- C₃₁H₁₉N₃ (Cc), (001)-plane biaxial strain: -1.5%, cell clamped out of plane: HSE06+D3(BJ) computed minimum direct energy gap 3.123 eV
- ordered Ga₀.₄Al₀.₃In₀.₃P₀.₄Sb₀.₆ (Cm), pressure: 1.5 GPa: HSEsol computed minimum direct energy gap 0.641 eV
- La₆MoO₁₂ (R-3): MS1 computed minimum direct energy gap 2.786 eV
- Ba₂ScTaO₆ (P4/mmm), uniaxially strained by -1.5% along [001], zero transverse strain: PBE0 computed minimum direct energy gap 3.208 eV [observed: unstrained Ba2ScTaO6 (Fm-3m): band gap 4.66 eV (powder, diffuse reflectance)]
- carbon dioxide (Pa-3), pressure: 1 GPa: r2SCAN+D3(BJ) computed minimum direct energy gap 7.660 eV
- C₅As₄ (R3c): DD-RSH-CAM computed minimum direct energy gap 3.121 eV
- C₆H₉BrN₂Se₂ (C2/c): DD-RSH-CAM computed minimum direct energy gap 5.031 eV
- AuAgCl₆ (P312), biaxial ε_∥ = +2.25%, (0001) plane: HSE06 computed minimum direct energy gap 1.418 eV, energy relative to the unstrained structure 2.083 meV per atom, average in-plane stress (σ_xx + σ_yy)/2 (tensile > 0) 0.667 GPa
- Al₂PbZrO₆ (R3): r2SCAN0 computed minimum direct energy gap 5.743 eV, median photon energy hν for optical transitions 10.34 eV
- ordered Ga₀.₁₂₅Al₀.₈₇₅P₀.₂₅As₀.₇₅ (Pm), biaxial ε_∥ = +2%, (100) plane: M06-2X computed minimum direct energy gap 4.002 eV
- Mg3BN3 (P4/mmm): M11 computed minimum direct energy gap 6.478 eV
- ordered Mo₀.₇₅W₀.₂₅Te₂ (Imm2), (010)-plane biaxial strain: +1.5%, cell clamped out of plane: rev-vdW-DF2 computed minimum direct energy gap 0.876 eV
- Si₂H₂Cl₄ (P2₁/c): r2SCAN+rVV10 computed minimum direct energy gap 4.961 eV
- strontium hafnium oxide (Cmcm): WC computed minimum direct energy gap 3.683 eV [observed: SrHfO3 (Pnma): band gap 6.1 eV (film, spectroscopic ellipsometry)]
- Mg4SiGe3P2As6 (P1), +0.75% uniaxial strain along [001]: r²SCAN computed minimum direct energy gap 1.535 eV
- ordered MoSSe₀.₅Te₀.₅, sheet: evGW0@r2SCAN computed minimum direct energy gap 2.243 eV
- Lu2Bi4O9 (C2/m): HSE12s computed minimum direct energy gap 1.955 eV
- AuBiO₂ (P6₃/mmc): HSE06 computed minimum direct energy gap 2.639 eV
- ZrPt₂S₄Se₂ (P3m1): PBEsol0 computed minimum direct energy gap 2.183 eV, median photon energy hν for optical transitions 4.060 eV
- CuAgHgSnTe4 (I-4), +0.75% biaxial strain in the (001) plane: HSE06 computed minimum direct energy gap 0.216 eV
- PbBiSbTe₄ (P2₁/m): optB86b-vdW computed minimum direct energy gap 0.436 eV
- Te₂SbAsCl₂ (Cm): HSE06+D3(BJ) computed minimum direct energy gap 1.244 eV, shear modulus (VRH average) 18.07 GPa, VRH-averaged elastic modulus E 45.18 GPa, VRH Poisson's ratio 0.250
- CuNCO (P2₁/m), (001)-plane biaxial strain: +1.5%, cell clamped out of plane: evGW@r2SCAN computed minimum direct energy gap 5.770 eV
- LiAgC₂ (P-6m2), biaxial ε_∥ = -1.5%, (0001) plane: TPSS computed minimum direct energy gap 2.320 eV